Computed values

| Crystal | Space group | System | experimental value | Theory | Remark | Result |
|---|---|---|---|---|---|---|
| SrCoO6At | P312 | neutral O interstitial, 27-atom cell | - | DD-RSH-CAM | doubtful: differences from other cells or methods may come from unequal k-meshes, smearings or other settings | largest spin moment on one atom 1.489 μB |
| Mn$_{3}$WO$_{6}$ | No. 146 | - | ordered moment 4.2 μB (Ni3TeO6-type, for Mn, 5 K, neutron powder diffraction) | r²SCAN+rVV10 | - | largest spin moment on one atom 4.313 μB |
| TlMnCl$_{3}$ | No. 62 | - | TlMnCl3 (phase not stated): ordered moment 4.7 μB (for Mn, 4.2 K, neutron diffraction) | r²SCAN+rVV10 | - | largest spin moment on one atom 4.518 μB |
| RbCrVCl6 | P312 | (11-20) surface, 12.4 Å film | - | DFT (PBEsol) | - | largest spin moment on one atom 3.123 μB |
| SrFeO6I | P312 | - | - | DFT (PBEsol) | not the ground state | largest spin moment on one atom 3.889 μB |
| CsRbNiCl5 | Imm2 | - | - | PBEsol+SOC | - | largest spin moment on one atom 0.651 μB; largest orbital moment on one atom, in size 0.018 μB |
| Mo$_{2}$CoRh$_{5}$ | No. 38 | - | - | hybrid DFT (HSE06) | doubtful | largest spin moment on one atom 2.224 μB |
| Cs$_{3}$FeBr$_{5}$ | No. 140 | - | - | DFT (r2SCAN) | - | largest spin moment on one atom 3.509 μB |
| ilmenite NiTiO3 | R-3 | - | ordered moment 2.3 μB (for Ni, neutron diffraction) | DFT (LDA) | not the ground state | largest spin moment on one atom 1.466 μB |
| CrSbS$_{3}$(001) | No. 62 | d$_{slab}$ = 6.3 Å | - | hybrid DFT (HSE06) | - | largest spin moment on one atom 2.997 μB |
| VO$_{2}$(110) | No. 63 | d$_{slab}$ = 4.7 Å | - | hybrid DFT (HSE06) | - | largest spin moment on one atom 1.601 μB |
| CsSnGaF$_{6}$ | No. 1 | neutral fluorine self-interstitial, 27-atom simulation cell | - | DFT (r2SCAN) | doubtful: differences from other cells or methods may come from unequal k-meshes, smearings or other settings | largest spin moment on one atom 0.450 μB |
| CaAl$_{2}$O$_{4}$ | No. 11 | niobium on the aluminum site (site 2 of 2), 1/8 substitution | - | PBEsol+SOC | doubtful: differences from other cells or methods may come from unequal k-meshes, smearings or other settings | largest spin moment on one atom 1.248 μB |
| BaCoSe$_{2}$O$_{8}$ | No. 12 | - | - | PBEsol+SOC | - | largest spin moment on one atom 2.569 μB; largest orbital moment on one atom, in size 0.123 μB |
| CrPS4 | C2/m | sheet, 2 layers | - | rev-vdW-DF2 | - | largest spin moment on one atom 2.777 μB |
| Mg$_{2}$TaN$_{3}$ | No. 12 | molybdenum on the tantalum site, 1/6 substitution | - | DFT (r2SCAN) | doubtful: differences from other cells or methods may come from unequal k-meshes, smearings or other settings | largest spin moment on one atom 0.526 μB |
| RbNdO2 | R-3m | (11-20) surface, 3.6 Å film | - | DFT (r2SCAN) | - | largest spin moment on one atom 2.677 μB |
| Cr$_{3}$HfTi$_{2}$N$_{6}$ | No. 156 | - | - | M06-SX | - | largest spin moment on one atom 2.908 μB |
| Fe$_{2}$TlSnO$_{6}$ | No. 146 | arsenic on the tin site, 1/4 substitution | - | hybrid DFT (HSE06) | - | largest spin moment on one atom 4.089 μB |
| ordered Ga$_{0.375}$Al$_{0.625}$P | No. 38 | neutral vacant phosphorus site (site 6 of 6), 32-atom simulation cell | - | DFT (r2SCAN) | - | largest spin moment on one atom 0.075 μB |
| In$_{8}$Se | - | slab model of the (100) surface, ≈11 Å thick, In → Fe substitution at the outermost In sites | - | HISS | - | largest spin moment on one atom 3.312 μB |
| Li3RhH4 | Cmcm | neutral H vacancy (site 2 of 2), 48-atom cell | - | hybrid DFT (HSE06) | doubtful: the result may have an error that comes from the set-up or the analysis | largest spin moment on one atom 0.213 μB |
| Pd$_{9}$NiIn$_{2}$ | No. 123 | iron on the palladium site (site 3 of 4), 1/18 substitution | - | hybrid DFT (HSE06) | - | largest spin moment on one atom 3.529 μB |
| Fe2Co3Ge | P-3m1 | (10-10) surface, 3.4 Å film | - | DFT (PBEsol) | doubtful: the result may have an error that comes from the set-up or the analysis | largest spin moment on one atom 2.910 μB |
| CaV$_{2}$O$_{5}$ | No. 11 | - | - | DFT (r2SCAN) | - | largest spin moment on one atom 0.768 μB |
| CdCl2-type CoCl2 | R-3m | sheet, 3 layers | - | DFT (PBEsol) | - | largest spin moment on one atom 2.516 μB |
| Ba$_{3}$MgFe$_{2}$O$_{9}$ | No. 164 | - | - | GAM | - | largest spin moment on one atom 2.554 μB |
| MgLa$_{2}$VO$_{6}$(11$\bar{2}$0) | No. 148 | d$_{slab}$ = 11.1 Å | - | HISS | doubtful: the result may have an error that comes from the set-up or the analysis | largest spin moment on one atom 0.824 μB |
| Na$_{2}$MnSiO$_{4}$ | No. 7 | - | - | r²SCAN+rVV10 | - | largest spin moment on one atom 4.174 μB |
| NiSeO$_{3}$ | No. 62 | - | ordered moment 2.11 μB (perovskite, for Ni, 2.3 K, neutron powder diffraction) | DFT (r2SCAN) | not the ground state | largest spin moment on one atom 1.704 μB |
| Mn3Ga | - | (10-10) film, about 9 Å thick, with Zn for the outermost Ga | - | hybrid DFT (HSE06) | - | largest spin moment on one atom 3.785 μB |
| Cs5Nb2S4Br9 | Immm | neutral Nb-on-Br antisite (site 1 of 3), 40-atom cell | - | DFT (PBEsol) | doubtful: two programs disagree under PBEsol | largest spin moment on one atom 4.399 μB |